{"compound": "MgPb3O4", "space_group": "I4mm", "method": "rev-vdW-DF2", "remark": "doubtful", "harmonic average of the effective mass of holes over crystal directions [m0]": 3.165}
{"compound": "HfZrTiO6", "space_group": "P3m1, #156", "method": "GW (G₀W₀@PBE)", "calculated E_gap [eV]": 3.28}
{"compound": "Zn3In2S6", "space_group": "P3m1", "system": "+2.25% uniaxial strain along [1-100], other dimensions held", "method": "r2SCAN+D3(BJ)", "mean distance to the closest neighbouring atom [angstrom]": 2.379, "minimum first-shell coordination distance d_min of In [angstrom]": 2.450, "first-shell In bond distance (max.) [angstrom]": 2.711}
{"compound": "WTaSTe3", "space_group": "P3m1, #156", "method": "vdW-DF-C09", "near-Fermi-level density of states (DOS, window half-width ≈ 0.2 eV) [states/eV per atom]": 0.743}
{"compound": "1T-PtS2", "system": "in the unit cell of PtSe2", "method": "PBE+D3(BJ)", "Voigt–Reuss–Hill shear modulus [GPa]": 29.44, "VRH Young's modulus [GPa]": 63.09, "C11 [GPa]": 156.7, "C12 [GPa]": 19.23, "C13 [GPa]": 3.03}
{"compound": "VPbAs2Cl2", "space_group": "P2/m, #10", "system": "under an applied pressure of 0.5 GPa", "method": "r2SCAN+rVV10", "magnetic moment [Bohr magnetons per atom]": 0.24}
{"compound": "CdMnSeTe", "space_group": "P3m1", "method": "PBEsol", "largest atomic spin magnetic moment [μ_B]": 4.358}
{"compound": "SnGe2", "space_group": "P-6m2, #187", "system": "ε_biax = -1% in the (0001) plane", "method": "PBE", "V/N [Å^3/atom]": 27.4}
{"compound": "KAg3Se2", "space_group": "C2/m", "system": "+3% biaxial strain in the (010) plane", "method": "r2SCAN", "V/N [Å^3/atom]": 25.1, "experimental value": "unstrained KAg3Se2 (C2/m): volume = 23.98 Å³/atom (diffraction)"}
{"compound": "polydymite (Ni3S4)", "system": "ε_biax = -1.6% in the (001) plane", "method": "PBEsol", "V/N [Å^3/atom]": 14.2, "experimental value": "unstrained Ni3S4 (Fd-3m): volume = 16.05 Å³/atom (diffraction)"}
{"compound": "MgCd2ZnS4", "space_group": "R3m, #160", "method": "LDA", "E_form [eV atom⁻¹]": -0.91}
{"compound": "SrTiO3", "space_group": "Imma, #74", "system": "-1% uniaxial deformation along [100]", "method": "CHGNet 0.3.0 (machine-learned potential)", "V/N [Å^3/atom]": 12.2, "experimental value": "unstrained SrTiO3 (Pm-3m): volume = 11.91 Å³/atom (diffraction)"}
{"compound": "Cd4Zn2SSe5", "space_group": "P3m1", "method": "PBEsol", "V/N [Å^3/atom]": 25.7}
{"compound": "InGaO3", "space_group": "Cm, #8", "system": "ε = +3% along [001], all other strain components zero", "method": "PBE0@PBE", "calculated E_gap [eV]": 3.27, "experimental value": "unstrained InGaO3 (β-Ga2O3 type, C2/m): band gap = 3.3 eV (approximate)"}
{"compound": "CoWP", "space_group": "Pnma, #62", "system": "sheared by +4.5% between the [100] and [010] axes", "method": "PBE", "mean distance to the closest neighbouring atom [angstrom]": 2.254, "minimum first-shell coordination distance d_min of W [angstrom]": 2.386, "first-shell W bond distance (max.) [angstrom]": 3.093}
{"compound": "orthorhombic AgF2", "system": "ε_biax = +2% in the (001) plane", "method": "r2SCAN+D3(BJ)", "cell parameter a [angstrom]": 5.309, "cell length b [angstrom]": 5.758, "unit-cell parameter c [angstrom]": 5.420, "crystallographic density Dx [g cm⁻³]": 5.847, "mean distance to the closest neighbouring atom [angstrom]": 2.089, "minimum first-shell coordination distance d_min of Ag [angstrom]": 2.089, "experimental value": "AgF2 (Pbca): a = 5.101, b = 5.568, c = 5.831 Å (diffraction, on the paper's own axes); unstrained AgF2 (orthorhombic, Pbca): density = 5.942 g/cm³"}